First-principles data

cubic Ca2ScAsO6 (space group Fm-3m) was studied in r2SCAN meta-GGA (remark: doubtful), where its hole mass (harmonic mean over directions) equals 1.177 m_e.

tetragonal V2Co4PtGeSi4 (space group I4mm) (at 7.5 GPa) was studied in PET-OMat-S (machine-learned potential), where its volume equals 11.6 Å³/atom.

AgAu5In4Sb4 (space group P-1) (+1.5% biaxial strain in the (100) plane) was studied in MACE-MPA-0 (machine-learned potential), where its volume equals 25.3 Å³/atom.

rock salt yttrium monosulphide (space group Fm-3m) was studied in r2SCAN meta-GGA, where its density of states within about 0.2 eV of the Fermi level equals 0.438 states/eV per atom, its mean Fermi velocity equals 9.031 10⁵ m/s, its shear modulus (Hill average) equals 49.57 GPa, its Young's modulus (Hill average) equals 127.7 GPa, its elastic constant C11 equals 246.5 GPa and its elastic constant C12 equals 27.48 GPa. In experiments on it, the shear modulus is 48.88 GPa (single crystal, isotropic average of ultrasonic single-crystal elastic constants), the Young's modulus is 125.5 GPa (single crystal, isotropic average of ultrasonic single-crystal elastic constants), the C11 is 250 GPa and the C12 is 20 GPa.

Within MACE-MPA-0 (machine-learned potential), rhombohedral Cr2CdC (space group R3m) is found to have a shear modulus (Hill average) of 77.71 GPa, a Young's modulus (Hill average) of 201.4 GPa, an elastic constant C11 of 275.6 GPa, an elastic constant C12 of 98.06 GPa, an elastic constant C13 of 101.4 GPa and an elastic constant C33 of 336.2 GPa.

Within mBEEF, hexagonal niobium diboride (+4.5% shear strain between [1-100] and [11-20]) is found to have a density of states within about 0.2 eV of the Fermi level of 0.334 states/eV per atom, a mean Fermi velocity of 8.389 10⁵ m/s, an energy relative to the unstrained cell of 15.06 meV/atom and a shear stress of 11.67 GPa.

Within TM, tetragonal Mg6FeS6O2 (space group I4/mmm) is found to have a volume of 16.2 Å³/atom.

Within GGA-PBEsol, rhombohedral Eu3SnZnTe5 (space group R3m) (remark: doubtful: the average over energy may be far from the value at the Fermi level itself, and can even change the other way) is found to have a density of states within about 0.2 eV of the Fermi level of 1.325 states/eV per atom and a spin polarisation near the Fermi level of 93.13 %.

cubic TiMnCoSn (space group F-43m) was studied in r2SCAN meta-GGA, where its formation energy equals -0.15 eV/atom.

Within GGA-PBEsol, Rh5Co (space group P-3m1) is found to have a density of states within about 0.2 eV of the Fermi level of 1.279 states/eV per atom, a spin polarisation near the Fermi level of -6.78 %, a largest spin moment on one atom of 1.674 μB, a magnetocrystalline anisotropy per volume (positive for an easy axis) of 0.180 MJ/m³, an orbital moment of the most magnetic element of 0.095 μB and a shear modulus (Hill average) of 163.2 GPa.

Within HSE12s, orthorhombic Fe3CoPtNi7 (space group Pmmm) is found to have a computed band gap of 0.00 eV.

cubic wolfram (W) (space group Fd-3m) was studied in vdW-DF3-opt2, where its volume equals 16.5 Å³/atom. In the lab, W (Im-3m) shows a volume of 15.85 Å³/atom (298 K, diffraction).

BaSrMnZn2As2O2 (space group I4mm) (+0.5% biaxial strain in the (001) plane) was studied in MACE-MPA-0 (machine-learned potential), where its energy relative to the unstrained cell equals 0.422 meV/atom and its mean in-plane stress, positive in tension equals 0.707 GPa.

monoclinic K2RuO2F4 (space group C2/m) was studied in rev-vdW-DF2, where its computed smallest direct gap equals 1.210 eV.

monoclinic SrClI (space group C2/m) was studied in PBEsol+D3(BJ), where its shear modulus (Hill average) equals 8.61 GPa, its Young's modulus (Hill average) equals 23.30 GPa and its Poisson's ratio (Hill average) equals 0.353.

trigonal MoVSeTe3 (space group P3m1) was studied in rVV10, where its density of states within about 0.4 eV of the Fermi level equals 0.427 states/eV per atom, its spin polarisation near the Fermi level equals -13.24 % and its largest spin moment on one atom equals 0.916 μB.

rhombohedral ordered Sn0.1875Si0.8125 (space group R3m) was studied in GGA-PBEsol, where its computed band gap equals 0.00 eV.

Within PET-OMAD-S (machine-learned potential), rhombohedral La4Zn3 (space group R-3) is found to have an elastic constant C44 of 4.65 GPa, a Poisson's ratio (Hill average) of 0.420, a longitudinal speed of sound in a polycrystal of 2.911 km/s, a transverse speed of sound in a polycrystal of 1.083 km/s and an elastic Debye temperature of 124.5 K.

orthorhombic FeBi2O6 (space group Pnnm) was studied in LDA+U, where its magnetic moment equals 0.28 μB/atom.

Within GGA-PBEsol, orthorhombic CaZnO2 (space group Pmmn) (+2.4% biaxial strain in the (001) plane, other dimensions held) is found to have a computed smallest direct gap of 2.618 eV.

cubic KPbF3 (space group Pm-3m) was studied in DFT-LDA, where its hole mass (harmonic mean over directions) equals 0.323 m_e.

monoclinic Ca2ScAgTe4 (space group P2/m) was studied in r2SCAN meta-GGA, where its bulk modulus equals 48 GPa.

Within HSE06 hybrid DFT, monoclinic TiPtAg2 (space group P21/m) (on the lattice of TiPtCo2) is found to have a computed band gap of 0.00 eV.

hexagonal TaMoC2 (space group P-6m2) was studied in HSE06 hybrid DFT, where its bulk modulus equals 349 GPa.